Computed values

| Crystal | Symmetry | Case | Theory | Remark | Mean atomic volume [Å³/atom] | experiment |
|---|---|---|---|---|---|---|
| ordered Cd0.5Hg0.5C2N2Se1.5S0.5 | P1, no. 1 | - | MACE-MPA-0 (machine-learned potential) | - | 25.2 | - |
| A15 V3Pt | Pm-3n | +1.5% uniaxial strain along [110] | CHGNet 0.3.0 (machine-learned potential) | - | 13.9 | unstrained V3Pt (Pm-3n): volume = 13.89 Å³/atom (diffraction) |
| TlScF6 | R-3 | +2.4% uniaxial strain along [0001] | DFT (r2SCAN) | - | 15.1 | - |
| HgCl2 | P3m1 | - | DFT (LDA) | - | 23.9 | HgCl2 (Pnma): volume = 27.37 Å³/atom (diffraction) |
| YAuSi | P-62m, no. 189 | - | DFT (PBEsol) | - | 19.0 | YAuSi (P63mc): volume = 20.03 Å³/atom (diffraction) |
| Pb4CdS3Se2 | I4mm, no. 107 | - | PET-OMat-S (machine-learned potential) | - | 27.1 | - |
| ZnGa2Se2 | R-3m, no. 166 | - | hybrid DFT (HSE06) | doubtful: it relaxed to a cell whose proportions differ from the given one's by over 8% | 28.5 | - |
| Mg2AuAg | Fm-3m, no. 225 | - | LDA+SOC | - | 16.7 | - |
| WRu3Si2 | P4/mmm | - | DFT (PBEsol) | - | 13.0 | - |
| TiTaAl6 | P4/mmm | - | DFT (r2SCAN) | - | 15.6 | - |
| MgAu2ZnAl | P3m1, no. 156 | - | DFT (LDA) | - | 17.4 | - |
| Y2RuNiZn | Imm2, no. 44 | - | MACE-MPA-0 (machine-learned potential) | - | 19.6 | - |
| NiCuIn4 | P4/mmm, no. 123 | - | PET-OMat-S (machine-learned potential) | - | 20.8 | - |
| GdScO2 | R-3m | at 12 GPa | PBEsol+U | - | 15.7 | - |
| SiO2 | C2/m | - | DFT (r2SCAN) | - | 8.2 | SiO2 (P3121): volume = 12.58 Å³/atom (diffraction) |
| MgCdSi2Sb2P2 | C2 | - | DFT (r2SCAN) | - | 25.2 | - |
| K2PdO3 | C2/m | - | DFT (LDA) | - | 13.3 | - |
| titanium monotelluride | I4_1md, no. 109 | - | MACE-MPA-0 (machine-learned potential) | - | 21.2 | TiTe (P63/mmc): volume = 20.34 Å³/atom (diffraction) |
| cubic aluminum nitride | F-43m, no. 216 | under 6 GPa pressure | PET-MAD-S 1.6 (machine-learned potential) | - | 10.1 | AlN (P63mc) at ambient pressure: volume = 10.43 Å³/atom (diffraction) |
| ordered TaMo0.5W0.5C | P3m1, no. 156 | - | DFT (PBEsol) | - | 12.9 | - |
| niobium disulfide | R-3m, no. 166 | - | r²SCAN+rVV10 | - | 20.1 | - |
| CdInAlTe4 | I-4 | - | PET-MAD-S 1.6 (machine-learned potential) | - | 34.9 | - |
| HfPtAu2 | P4/mmm, no. 123 | - | DFT (LDA) | - | 17.0 | - |
| NaCdBi | F-43m, no. 216 | - | AM05 | - | 29.7 | - |
| Ca2RuNi2 | Immm, no. 71 | - | r²SCAN+rVV10 | - | 18.3 | - |
| Cu2HgCl3I | P1, no. 1 | - | DFT (PBEsol) | - | 25.7 | - |
| ordered Ba0.75Sr0.25GaSi | P-6m2, no. 187 | under uniaxial strain of -2.25% in the [0001] direction | MS-PBEl | - | 25.9 | - |
| MgV2Ga4 | I4/mmm | - | DFT (PBEsol) | - | 15.2 | - |
| LaGe2NbO8 | I-4m2, no. 119 | - | DFT (LDA) | - | 12.6 | - |
| ordered Cs0.5Rb0.5MgAs | P4mm, no. 99 | - | DFT (PBEsol) | - | 29.2 | - |
| Ta2W3CN4 | P3m1, no. 156 | - | DFT (r2SCAN) | - | 10.5 | - |
| Si2Cl | R-3m | - | DFT (LDA) | - | 22.3 | - |